Computed values

Crystal	Space group	Case	experiment	Theory	Remark	Result
AgAl4In2Li5Se12	I-4, #82	-	-	r2SCAN	-	calculated band gap 2.3 eV
YScAg4	C2/m	-	-	SevenNet-0 (machine-learned potential)	without LO-TO splitting	highest zone-center phonon 210 cm-1
CuGa2LaZn	I-4m2, #119	-	-	r2SCAN	-	resistivity from phonons at 300 K (in the basal plane) 17.30 μΩ cm; resistivity from phonons at 300 K (along c) 14.20 μΩ cm; electron-phonon coupling constant λ 0.412; electrons' mean free path at 300 K 8.745 nm
CuAu-ordered In0.5Ga0.5Sb	P-4m2, #115	1 + 1 superlattice	In0.5Ga0.5Sb (alloy, F-43m): thermal conductivity = 0.053 W/(cm K) (polycrystal, 300 K)	r2SCAN	-	mean lattice thermal conductivity at 300 K 15.62 W/(m K); lattice thermal conductivity across the c axis at 300 K 16.12 W/(m K); lattice thermal conductivity along the c axis at 300 K 14.62 W/(m K); mean lattice thermal conductivity at 300 K with a single isotope of each element 15.79 W/(m K)
alpha-IrV	-	-1.5% uniaxial strain along [100]	unstrained IrV (Cmmm): volume = 13.67 Å³/atom (diffraction)	LDA	-	volume 13 Å³/atom
zinc-blende ZnSe	F-43m	+5.4% shear strain between [110] and [001]	ZnSe (F-43m): hole mobility = 28 cm²/(V s) (300 K, undoped); unstrained ZnSe (F-43m): electron mobility = 0.054 m²/(V s) (300 K, Hall mobility, highest value)	PBEsol on HSE06 bands+SOC	-	electron mobility at 300 K (mean over directions) 735.8 cm²/(V s); hole mobility at 300 K (mean over directions) 105.2 cm²/(V s)
Al2Ni5Zn	Cmmm, #65	-	-	rSCAN	-	calculated band gap 0.0 eV
rhombohedral lanthanum orthoferrite	-	+1.2% biaxial strain in the (0001) plane	unstrained LaFeO3 (orthorhombic perovskite, Pnma): saturation moment per atom = 0.0088 μB (single crystal, in a saturating field, weak ferromagnetic moment of canted antiferromagnet, bulk)	HSE06	-	magnetic moment 1.0 μB/atom
Ag4Al3	Immm	+2% biaxial strain in the (001) plane	-	EAM (force field)	doubtful: it relaxed to a cell whose proportions differ from the given one's by over 8%	volume 17 Å³/atom
Se2Te2WZr	P-6m2, #187	-	-	r²SCAN+rVV10	-	density of states within about 0.2 eV of the Fermi level 0.639 states/eV per atom
VRuGa	I4mm	-	-	r2SCAN	-	formation energy -0.4 eV/atom
beta1-Cu3Al	Fm-3m	+1.5% uniaxial strain along [111]	-	HSE06	-	density of states within about 0.2 eV of the Fermi level 0.222 states/eV per atom; mean Fermi velocity 14.26 10⁵ m/s; energy relative to the unstrained cell 1.519 meV/atom; uniaxial stress, positive in tension 3.016 GPa
V4Mo3W	Fmmm	-	-	SevenNet-0 (machine-learned potential)	doubtful: it relaxed to a cell whose proportions differ from the given one's by over 8%	volume 15 Å³/atom
InNi2Ta	Fm-3m, #225	-	-	LDA	-	density of states within about 0.2 eV of the Fermi level 0.544 states/eV per atom; mean Fermi velocity 3.731 10⁵ m/s; shear modulus (Hill average) 62.94 GPa; Young's modulus (Hill average) 171.9 GPa; elastic constant C11 253.3 GPa; elastic constant C12 193.4 GPa
In3Ga5P2As6	R3m	at 2 GPa	-	r2SCAN	-	lowest optical phonon at the zone centre (negative if imaginary) 26.75 cm⁻¹
TiSHBr	R3m	-	-	LDA	-	calculated band gap 0.9 eV